Formula & Space group & Case & Method & Remark & Result & experimental value \\
\hline
Rb2MnBr4 & I4/mmm & - & DD-RSH-CAM & not the ground state & net magnetization 0.71 Bohr magnetons per atom & - \\
IrCo2Cu2Al & Imm2 & at 6 GPa & r2SCAN & - & net magnetization 0.63 Bohr magnetons per atom & - \\
Ni2HfGe2 & I4/mmm & - & PBEsol & - & formation energy per atom -0.54 eV/atom & - \\
Ti2AuAg & I4/mmm & - & MACE-MPA-0 (machine-learned potential) & - & elastic Debye temperature θ_D 255.7 K & - \\
Y4CdAuZn2 & Pmm2 & biaxial ε_∥ = +2.25%, (100) plane & vdW-DF3-opt1 & - & DOS near E_F (about ±0.2 eV) 0.923 states/eV per atom & - \\
AuCuIn2Bi4 & P3m1 & +1% biaxial strain in the (0001) plane & r2SCAN & - & unit-cell parameter a 4.573 Å; c-axis lattice parameter 12.24 Å; ρ_calc 9.935 g/cc; avg. NN distance r_NN 2.923 Å; shortest In–neighbor distance in the first coordination shell 2.879 Å; largest In–ligand distance in the first coordination shell 3.453 Å & - \\
LaCoZn3 & Pm-3m & at 10 GPa & WC & - & DOS near E_F (about ±0.2 eV) 0.757 states/eV per atom; largest on-site spin moment 0.000 Bohr magnetons & - \\
AsNO & Cc & cell parameters taken from PNO & MACE-MPA-0 (machine-learned potential) & - & K_0 81 GPa & - \\
LiAuH2 & R-3m & - & r2SCAN & - & formation energy per atom -0.30 eV/atom & - \\
ordered Ca2Sn0.5Ge0.5S3 & C2/m & - & revTPSS & - & calculated E_g (direct) 1.661 eV & - \\
zircon LuVO4 & - & - & r2SCAN & - & atomic volume 12.8 Å³ per atom & volume = 12.80 Å³/atom (298 K, diffraction) \\
C2H6Zn & P2_1/c & at 6 GPa & evGW@r2SCAN & - & calculated E_g (direct) 7.075 eV & - \\
Zn2BiSbO6 & R-3 & - & evGW@r2SCAN & - & calculated bandgap 4.10 eV & - \\
Ca2Ag & I4/mmm & - & PET-OMAD-S (machine-learned potential) & - & atomic volume 29.7 Å³ per atom & - \\
Te2O3F2 & P-1 & +1.2% uniaxial strain along [100] & rev-vdW-DF2 & - & median of the energy distribution of optical transitions 6.333 eV; E_strain 0.076 meV atom⁻¹; σ_uniaxial (tensile > 0) 0.413 GPa & - \\
HfZr3Ti3Ga & P3m1 & - & PET-MAD-S 1.6 (machine-learned potential) & - & second-order elastic constant C11 105.8 GPa; second-order elastic constant C12 114.6 GPa; second-order elastic constant C13 61.00 GPa; second-order elastic constant C33 158.2 GPa; second-order elastic constant C44 29.70 GPa & - \\
C3H6Cl6Si3 & P-1 & at 2 GPa & r2SCAN+D3(BJ)-ATM & - & orientationally averaged effective hole mass (harmonic average) 2.704 m₀ & - \\
PbCdS2 & P3m1 & cell parameters taken from PbCdSe2 & PBEsol & doubtful & orientationally averaged effective hole mass (harmonic average) 0.857 m₀ & - \\
NaUO4 & R-3m & - & PBEsol & - & unit-cell parameter a 3.937 Å; c-axis lattice parameter 17.82 Å; ρ_calc 6.768 g/cc; avg. NN distance r_NN 2.115 Å & a = 3.954, c = 17.66 Å (diffraction) \\
WCo2Ni & P4/mmm & - & PET-OMat-S (machine-learned potential) & - & second-order elastic constant C44 131.9 GPa; ν (Hill average) 0.305; longitudinal wave velocity of the polycrystalline aggregate 5.567 km/s; S-wave velocity of the polycrystalline material 2.946 km/s; elastic Debye temperature θ_D 431.8 K & - \\
GdCuIn & P-62m & - & SevenNet-l3i5 (machine-learned potential) & - & atomic volume 21.7 Å³ per atom & - \\
tetragonal Heusler MnRh2Sb & - & - & HSE06 & - & DOS near E_F (about ±0.2 eV) 0.256 states/eV per atom; spin polarisation of the electronic states near the Fermi level 15.83 %; largest on-site spin moment 4.296 Bohr magnetons & - \\
GeSi5 & P-3m1 & uniaxial strain ∥ [0001]: -2% & r2SCAN & - & orientationally averaged effective hole mass (harmonic average) 0.213 m₀; E_strain 5.030 meV atom⁻¹; σ_uniaxial (tensile > 0) -3.875 GPa & - \\
PuPt3 & P4/mmm & - & HISS & not the ground state & DOS near E_F (about ±0.4 eV) 0.545 states/eV per atom; largest on-site spin moment 4.172 Bohr magnetons & - \\